Simulation summary

Within PET-OMat-S (machine-learned potential), ordered Mg0.75Hg0.25S [No. 65] (remark: doubtful: the cell is unstable against strain in DFT) is found to have a G_VRH of 24.70 GPa, a Young's modulus (Voigt–Reuss–Hill average) of 66.58 GPa, a ν_H of 0.348, a longitudinal acoustic velocity (polycrystalline average) of 4.910 km/s, an isotropic aggregate V_S of 2.372 km/s and a Θ_D (elastic) of 297.5 K.

K2RhO2F [No. 164] was studied in SevenNet-0 (machine-learned potential), where its G_VRH equals 32.74 GPa, its Young's modulus (Voigt–Reuss–Hill average) equals 85.28 GPa, its c11 equals 125.8 GPa, its c12 equals 46.30 GPa, its c13 equals 44.09 GPa and its c33 equals 127.5 GPa.

ordered Mg0.5Cd0.5SnP2 [No. 82] was studied in PET-OMAD-S (machine-learned potential), where its G_VRH equals 28.17 GPa, its Young's modulus (Voigt–Reuss–Hill average) equals 72.98 GPa, its max. Γ phonon freq. (computed cell) equals 359.6 cm-1, its E_mix (ref. CdSnP2 and MgSnP2, both I-42d) equals 0.023 meV/atom, its ν_H equals 0.295 and its longitudinal acoustic velocity (polycrystalline average) equals 4.835 km/s.

Na2InBiIBr5 [P1] was studied in PET-OMat-S (machine-learned potential), where its G_VRH equals 4.89 GPa, its Young's modulus (Voigt–Reuss–Hill average) equals 13.16 GPa, its ν_H equals 0.347, its longitudinal acoustic velocity (polycrystalline average) equals 2.274 km/s, its isotropic aggregate V_S equals 1.100 km/s and its Θ_D (elastic) equals 110.6 K.

ordered Sc0.2Al0.8N [No. 119] was studied in DFT (PBEsol), where its G_VRH equals 81.21 GPa, its Young's modulus (Voigt–Reuss–Hill average) equals 212.8 GPa, its c11 equals 356.7 GPa, its c12 equals 50.99 GPa and its c13 equals 151.7 GPa.

Within PET-OMat-S (machine-learned potential), CaCrMnP2 [No. 119] is found to have a G_VRH of 51.98 GPa, a Young's modulus (Voigt–Reuss–Hill average) of 118.4 GPa, a c11 of 161.7 GPa, a c12 of 55.30 GPa, a c13 of 32.58 GPa and a c33 of 42.92 GPa.

TiPtSi [No. 216] was studied in r2SCAN meta-GGA, where its G_VRH equals 77.77 GPa, its Young's modulus (Voigt–Reuss–Hill average) equals 204.0 GPa, its c11 equals 251.9 GPa, its c12 equals 144.8 GPa, its c44 equals 99.84 GPa and its max. Γ phonon freq. (computed cell) equals 374.6 cm-1.

TaRhNiCu [No. 119] was studied in MACE-MPA-0 (machine-learned potential), where its G_VRH equals 94.23 GPa, its Young's modulus (Voigt–Reuss–Hill average) equals 248.3 GPa, its c11 equals 297.0 GPa, its c12 equals 192.8 GPa, its c13 equals 184.3 GPa and its c33 equals 326.1 GPa.

Ba2Mg3Al [No. 166] was studied in SevenNet-0 (machine-learned potential), where its G_VRH equals 12.37 GPa, its Young's modulus (Voigt–Reuss–Hill average) equals 31.91 GPa, its c11 equals 43.14 GPa, its c12 equals 18.51 GPa, its c13 equals 16.99 GPa and its c33 equals 37.30 GPa.

Within PET-OMAD-S (machine-learned potential), Li2Mg2AsP [P-4m2] (1 + 1 superlattice) is found to have a G_VRH of 36.05 GPa, a Young's modulus (Voigt–Reuss–Hill average) of 86.26 GPa, a ν_H of 0.196, a longitudinal acoustic velocity (polycrystalline average) of 6.160 km/s, an isotropic aggregate V_S of 3.787 km/s and a Θ_D (elastic) of 470.1 K.

Within SevenNet-0 (machine-learned potential), ordered Cs0.5K0.5TlPb [No. 99] is found to have a G_VRH of 2.55 GPa, a Young's modulus (Voigt–Reuss–Hill average) of 6.79 GPa, a c11 of 7.94 GPa, a c12 of 6.11 GPa, a c13 of 5.22 GPa and a c33 of 11.47 GPa.

Within PET-OMAD-S (machine-learned potential), Sr2PdPtGe6 [No. 38] is found to have a G_VRH of 27.89 GPa, a Young's modulus (Voigt–Reuss–Hill average) of 74.86 GPa, a ν_H of 0.342, a longitudinal acoustic velocity (polycrystalline average) of 3.935 km/s, an isotropic aggregate V_S of 1.928 km/s and a Θ_D (elastic) of 236.7 K.

Within PET-OMat-S (machine-learned potential), ordered Hf2Ge0.5Si0.5 [No. 97] is found to have a G_VRH of 89.26 GPa, a Young's modulus (Voigt–Reuss–Hill average) of 218.9 GPa, a c11 of 233.8 GPa, a c12 of 84.51 GPa, a c13 of 81.02 GPa and a c33 of 239.6 GPa.

post-perovskite CaPtO3 was studied in r2SCAN meta-GGA, where its G_VRH equals 80.14 GPa, its Young's modulus (Voigt–Reuss–Hill average) equals 207.8 GPa, its ν_H equals 0.296, its longitudinal acoustic velocity (polycrystalline average) equals 5.823 km/s and its isotropic aggregate V_S equals 3.132 km/s.

Within PET-OMat-S (machine-learned potential), Na2HgSiSe4 [I-42m] is found to have a G_VRH of 10.23 GPa, a Young's modulus (Voigt–Reuss–Hill average) of 26.95 GPa, a c11 of 30.65 GPa, a c12 of 23.36 GPa, a c13 of 10.70 GPa and a c33 of 77.92 GPa.

Within PET-OMAD-S (machine-learned potential), Ta2GaGe [No. 160] is found to have a G_VRH of 47.20 GPa, a Young's modulus (Voigt–Reuss–Hill average) of 129.7 GPa, a c11 of 240.1 GPa, a c12 of 178.1 GPa, a c13 of 92.58 GPa and a c33 of 330.9 GPa.

Within SevenNet-0 (machine-learned potential), ScPtNiCu [No. 47] is found to have a G_VRH of 34.07 GPa, a Young's modulus (Voigt–Reuss–Hill average) of 94.55 GPa, a ν_H of 0.388, a longitudinal acoustic velocity (polycrystalline average) of 4.208 km/s, an isotropic aggregate V_S of 1.802 km/s and a Θ_D (elastic) of 249.6 K.

Sr2La2O2S3 [C2/m] was studied in MACE-MPA-0+D3(BJ) (machine-learned potential), where its G_VRH equals 24.96 GPa, its Young's modulus (Voigt–Reuss–Hill average) equals 63.90 GPa, its ν_H equals 0.280, its longitudinal acoustic velocity (polycrystalline average) equals 4.301 km/s, its isotropic aggregate V_S equals 2.377 km/s and its Θ_D (elastic) equals 272.3 K.

NaAsS2 [R-3m] was studied in vdW-DF-cx, where its G_VRH equals 32.19 GPa, its Young's modulus (Voigt–Reuss–Hill average) equals 79.09 GPa, its c11 equals 105.7 GPa, its c12 equals 23.70 GPa and its c13 equals 27.10 GPa.

Y2PSb [P4/mmm] was studied in MACE-MPA-0 (machine-learned potential), where its G_VRH equals 47.79 GPa, its Young's modulus (Voigt–Reuss–Hill average) equals 116.7 GPa, its c11 equals 127.5 GPa, its c12 equals 57.00 GPa, its c13 equals 21.56 GPa and its c33 equals 170.7 GPa.

SrZn2InGa [No. 107] was studied in PET-MAD-S 1.6 (machine-learned potential), where its G_VRH equals 22.41 GPa, its Young's modulus (Voigt–Reuss–Hill average) equals 58.87 GPa, its c11 equals 92.14 GPa, its c12 equals 18.50 GPa, its c13 equals 42.46 GPa and its c33 equals 85.68 GPa.

Within MACE-MPA-0 (machine-learned potential), VRu3 [Pm-3m] is found to have a G_VRH of 112.5 GPa, a Young's modulus (Voigt–Reuss–Hill average) of 295.4 GPa, a c11 of 361.8 GPa, a c12 of 212.8 GPa, a c44 of 148.4 GPa and a ν_H of 0.312.

Within MEAM (force field), MnNi4 [No. 87] is found to have a G_VRH of 75.40 GPa, a Young's modulus (Voigt–Reuss–Hill average) of 199.0 GPa, a c11 of 267.0 GPa, a c12 of 134.6 GPa, a c13 of 151.5 GPa and a c33 of 245.7 GPa. Experiment gives MnNi4 (alloy, Fm-3m) a Young's modulus of 191 GPa (nanoindentation).

Ta2Nb2VN5 [P-6m2] was studied in PET-OMat-S (machine-learned potential), where its G_VRH equals 211.4 GPa, its Young's modulus (Voigt–Reuss–Hill average) equals 521.0 GPa, its c11 equals 605.6 GPa, its c12 equals 180.3 GPa, its c13 equals 146.5 GPa and its c33 equals 767.0 GPa.

Within MACE-MPA-0 (machine-learned potential), LaZn2Ge2 [No. 12] is found to have a G_VRH of 30.71 GPa, a Young's modulus (Voigt–Reuss–Hill average) of 80.57 GPa, a ν_H of 0.312, a longitudinal acoustic velocity (polycrystalline average) of 4.051 km/s, an isotropic aggregate V_S of 2.119 km/s and a Θ_D (elastic) of 259.4 K.

Within PET-MAD-S 1.6 (machine-learned potential), Rb3Ag3Sb2 [R-3m] is found to have a G_VRH of 6.97 GPa, a Young's modulus (Voigt–Reuss–Hill average) of 18.57 GPa, a c11 of 28.57 GPa, a c12 of 12.41 GPa, a c13 of 12.51 GPa and a c33 of 34.84 GPa.

Within r2SCAN meta-GGA, 4H-SiC [No. 186] (P63mc starting geometry) is found to have a G_VRH of 203.7 GPa, a Young's modulus (Voigt–Reuss–Hill average) of 470.7 GPa, a c11 of 527.9 GPa, a c12 of 108.6 GPa and a c13 of 49.36 GPa. In experiments on it, the Young's modulus is 440 GPa (4-layer polytype, ceramic, mixed 4H/6H, powder with 0.22 wt% O, 3.19 g/cm3), the C11 is 502 GPa (hexagonal (4H, 6H), single crystal, one value given for both 4H and 6H), the C12 is 95 GPa (hexagonal (4H, 6H), single crystal, one value given for both 4H and 6H) and the C13 is 56 GPa (hexagonal (4H, 6H), single crystal, one value given for both 4H and 6H). In experiments on SiC (phase not stated), the shear modulus is 183 GPa (ceramic, pressureless sintered, density 3163 kg/m3).

Within SevenNet-l3i5 (machine-learned potential), ordered Mg0.5Zn0.5S0.75Te0.25 [No. 160] is found to have a G_VRH of 15.87 GPa, a Young's modulus (Voigt–Reuss–Hill average) of 43.12 GPa, a c11 of 75.38 GPa, a c12 of 38.42 GPa, a c13 of 34.33 GPa and a c33 of 93.67 GPa.

SnAsSe [No. 52] was studied in PET-OMat-S+D3(BJ) (machine-learned potential), where its G_VRH equals 13.63 GPa, its Young's modulus (Voigt–Reuss–Hill average) equals 34.67 GPa, its max. Γ phonon freq. (computed cell) equals 252.2 cm-1 and its ν_H equals 0.271.

Within HSE06 hybrid DFT, Ca3Cd2P4 [No. 12] is found to have a G_VRH of 23.97 GPa, a Young's modulus (Voigt–Reuss–Hill average) of 62.99 GPa, a ν_H of 0.314, a longitudinal acoustic velocity (polycrystalline average) of 4.786 km/s, an isotropic aggregate V_S of 2.492 km/s and a Θ_D (elastic) of 294.4 K.

AgMn2AlO4 [No. 121] was studied in PET-OMat-S (machine-learned potential) (remark: not the ground state), where its G_VRH equals 29.66 GPa, its Young's modulus (Voigt–Reuss–Hill average) equals 81.54 GPa, its c11 equals 146.6 GPa, its c12 equals 103.9 GPa, its c13 equals 95.64 GPa and its c33 equals 112.6 GPa.

Within PET-OMAD-S (machine-learned potential), CdSnO3 [No. 161] is found to have a G_VRH of 73.58 GPa, a Young's modulus (Voigt–Reuss–Hill average) of 191.4 GPa, a c11 of 291.1 GPa, a c12 of 140.7 GPa, a c13 of 99.94 GPa and a c33 of 210.5 GPa.